First-principles data

LDA run on La2ScFeO6 in P4/mmm, on the lattice of La2ScAlO6 finished: N(E) within ~0.2 eV of EF = 0.364 states/eV per atom, DOS spin polarization near EF = -79.02 %, maximum local spin moment = 2.006 Bohr magnetons
MACE-MPA-0+D3(BJ) (machine-learned potential) run on rhombohedral GaTlSeTe in R3m, rhombohedral finished: bulk modulus = 28 GPa
PET-OMat-S (machine-learned potential) run on cubic MoRb₂Cl₆ in Fm3̄m, cubic (remark: without LO-TO splitting) finished: highest Γ-point phonon frequency = 316 cm-1
r2SCAN+rVV10 run on ScTaAg2Ga2 in Pmc21 (remark: doubtful: it includes the strain energy of another functional's geometry) finished: formation energy from the elements = -0.2 eV atom⁻¹
revTPSS run on orthorhombic IrRu₄W in Amm2, orthorhombic, -3.6% strain along [100], no Poisson relaxation finished: N(E) within ~0.2 eV of EF = 0.772 states/eV per atom, strain energy per atom = 41.19 meV atom⁻¹, uniaxial stress (tension positive) = -27.77 GPa
PBE+U run on rhombohedral Ni₃CdCs₄F₁₂ in R3̄m, rhombohedral finished: a-axis lattice constant = 6.301 angstrom, c-axis lattice parameter = 30.44 angstrom [experiment: a = 6.21, c = 30 Å (diffraction)]
r²SCAN run on rhombohedral SnFe₃Rb₂F₁₂ in R3̄m, rhombohedral finished: maximum local spin moment = 3.700 Bohr magnetons
r²SCAN run on orthorhombic Zn₃SO₂ in Cmc2₁, orthorhombic finished: formation energy from the elements = -1.4 eV atom⁻¹
HSE run on wurtzite InAs in P63mc finished: calculated electronic band gap = 0.2 eV [experiment: InAs (wurtzite, P63mc): band gap = 0.48 eV (nanostructure, 10 K, polarized photocurrent spectroscopy)]
r²SCAN run on SnSiO4 in P21/c, -1.2% biaxial strain in the (001) plane finished: electron band mass = 0.32 m_e
CHGNet 0.3.0 (machine-learned potential) run on orthorhombic FeY₃B₇ in Cmcm, orthorhombic finished: mean atomic volume = 11 Å³/atom [experiment: volume = 11.59 Å³/atom (diffraction)]
PET-OMat-S (machine-learned potential) run on LaMnAu2 in P4/mmm finished: lowest zone-centre optic mode frequency (negative when imaginary) = 57.90 cm-1
r2SCAN+rVV10 run on alpha-PbO₂ in Pbcn, orthorhombic finished: calculated electronic band gap = 0.0 eV [experiment: PbO2 (β, P42/mnm): optical gap = 1.7 eV]
GGA-PBEsol run on Si2N2O in Cmc21, +3% biaxial strain in the (100) plane, other dimensions held finished: static k value = 6 [experiment: unstrained Si2N2O (Cmc21): static permittivity = 6.17 (dielectric measurement at 1 MHz)]
GGA-PBEsol run on Cs2AuInBr6 in P4/mmm finished: mean atomic volume = 33 Å³/atom
LDA run on AgTaO3 in R-3c finished: directionally averaged hole effective mass (harmonic mean) = 1.602 m_e
PBEsol+D3(BJ) run on rhombohedral ordered Cd₀.₈Hg₀.₂S₀.₂Se₀.₈ in R3m, rhombohedral (remark: doubtful: so small a gap may close between the k-points) finished: calculated electronic band gap = 0.0 eV
GGA-PBEsol run on orthorhombic MoTi in Cmmm, orthorhombic finished: N(E) within ~0.2 eV of EF = 1.214 states/eV per atom, Fermi-surface average of vF = 4.396 10⁵ m/s
PBE+D2 run on CaMn2Te3 in P-3m1 (remark: not the ground state; doubtful: it includes the strain energy of another functional's geometry) finished: formation energy from the elements = -0.6 eV atom⁻¹
GGA-PBEsol run on AlGaAs2 in Pm finished: directionally averaged hole effective mass (harmonic mean) = 0.181 m_e
r²SCAN run on tetragonal Sn₂PbBaO₆ in P4/mmm, tetragonal, uniaxially strained by -0.8% along [110] finished: calculated electronic band gap = 1.9 eV
GGA-PBE run on rhombohedral InYN₂ in R3̄m, rhombohedral finished: bulk modulus = 156 GPa
PBE+D3(BJ) run on Au2CdGeO4 in P-3m1 (remark: doubtful) finished: average nearest-neighbor distance at the 3-coordinate Au site = 2.451 angstrom
PET-OMat-S (machine-learned potential) run on Cu in Im-3m finished: elastic stiffness c11 = 135.3 GPa, elastic stiffness c12 = 148.7 GPa, elastic stiffness c44 = 98.07 GPa
PET-OMat-S+D3(BJ) (machine-learned potential) run on trigonal ordered AlP₀.₅As₀.₅ in P3m1, trigonal finished: mean atomic volume = 21 Å³/atom
GGA-PBEsol run on tetragonal HgRu₂Si in P4/mmm, tetragonal, uniaxially strained by +2.4% along [110] finished: N(E) within ~0.2 eV of EF = 1.082 states/eV per atom, Fermi-surface average of vF = 3.082 10⁵ m/s, strain energy per atom = 5.132 meV atom⁻¹, uniaxial stress (tension positive) = 4.987 GPa
PET-OMAD-S+D3(BJ) (machine-learned potential) run on rhombohedral BiSb₇Te₁₂ in R3m, rhombohedral, (0001) biaxial strain, ε = -1% finished: mean atomic volume = 30 Å³/atom
GGA-PBEsol run on orthorhombic TiLa₂O₅ in Pnma, orthorhombic, uniaxially strained by +2.4% along [100] finished: strain energy per atom = 3.180 meV atom⁻¹, uniaxial stress (tension positive) = 2.899 GPa
PW91 run on trigonal ordered Sn₀.₅Si₀.₅C in P3m1, trigonal, uniaxially strained by -1% along [0001] finished: directionally averaged hole effective mass (harmonic mean) = 0.542 m_e
TPSS run on cubic AuAgRbCsCl₆ in F4̄3m, cubic finished: mean atomic volume = 28 Å³/atom
PW91+SOC run on SnSiGe2 in P3m1 finished: calculated electronic band gap = 0.0 eV
r²SCAN run on HfTiN2 in P-6m2 (remark: doubtful: it includes the strain energy of another functional's geometry) finished: formation energy from the elements = -1.9 eV atom⁻¹